Al6 Mo1 Ti4 W1 (C2/m, #12) / r2SCAN+D3(BJ) / volume 15.3 Å³ per atom
Cs2NaYCl6 (Fm-3m) / GGA-PBEsol / volume 30.2 Å³ per atom [experimental value: volume 30.97 Å³/atom (diffraction)]
monoclinic As2Se3, -3% uniaxial strain along [001] / r2SCAN+D3(BJ) / lattice constant a 4.422 Å / lattice constant b 10.07 Å / lattice constant c 12.40 Å / density 4.922 g/cm³ / mean distance to the nearest neighbour 2.399 Å / shortest distance from As to its first shell of neighbours 2.392 Å [experimental value: As2Se3 (P21/c): a = 4.284 Å (X-ray diffraction, on the paper's own axes); unstrained As2Se3 (monoclinic, P21/c): density 4.85 g/cm³ (single crystal, 293 K)]
C1 Ge3 Hf2 Pb2 (Pmm2, #25) / GGA-PBEsol / volume 25.2 Å³ per atom
Mo1 Pd1 V1 (P4/nmm, #129) / GGA-PBEsol / elastic constant C33 315.7 GPa / elastic constant C44 79.21 GPa / Poisson's ratio (Hill average) 0.346 / longitudinal speed of sound in a polycrystal 5.877 km/s / transverse speed of sound in a polycrystal 2.853 km/s / elastic Debye temperature 393.1 K
Li2 S4 Si1 Sr1 (I-42m, #121) / r²SCAN / volume 20.5 Å³ per atom
Cd1 Mg2 Se5 Zn2 (R3m, #160) / HSE (remark: without LO-TO splitting) / top optical phonon 326 cm⁻¹
Co1 Ta3 W2 (P4/mmm, #123) / GGA-PBEsol / lowest optical phonon at the zone centre (negative if imaginary) 68.63 cm⁻¹
Bi1 Mg1 P1 Si1 (I212121, #24) / GGA-PBEsol / elastic Debye temperature 233.3 K
Cr1 Se2 (P-3m1, #164) / rVV10 (remark: without LO-TO splitting) / top optical phonon 245 cm⁻¹
Ba1 O6 Sb2 (P4/mmm, #123), +2% biaxial strain in the (001) plane, other dimensions held / r²SCAN / mean distance to the nearest neighbour 2.080 Å / shortest distance from Sb to its first shell of neighbours 1.902 Å / longest distance from Sb to its first shell of neighbours 2.136 Å
Ba2 Mn1 O6 Te1 (Fm-3m, #225) / DFT-LDA (remark: not the ground state; doubtful: it includes the strain energy of another functional's geometry) / energy of formation -2.34 eV per atom
Nb2 Pb1 (I4/mmm, #139) / DFT-LDA (remark: without LO-TO splitting) / top optical phonon 209 cm⁻¹
Ga4 S1 Sn2 Te1 (I-4, #82) / r²SCAN / highest zone-centre vibration of the computed cell 246.0 cm⁻¹ / energy of mixing from Ga2SnTe and Ga2SnS in the I-42d structure 12.49 meV/atom
r-BN (R3m, #160) / HSE06+BSE / binding energy of the lowest direct exciton 0.829 eV / energy of the lowest bright exciton 5.188 eV / refractive index at 589 nm with excitons 2.194 [experimental value: BN (cubic, F-43m): refractive index 2.12; BN (hBN, P63/mmc): exciton binding energy 149 meV (single crystal, optical absorption and cathodoluminescence)]
Al1 Mo6 Ru1 (Pm-3, #200) / GGA-PBEsol (remark: doubtful) / resistivity at 300 K 161.2 μΩ cm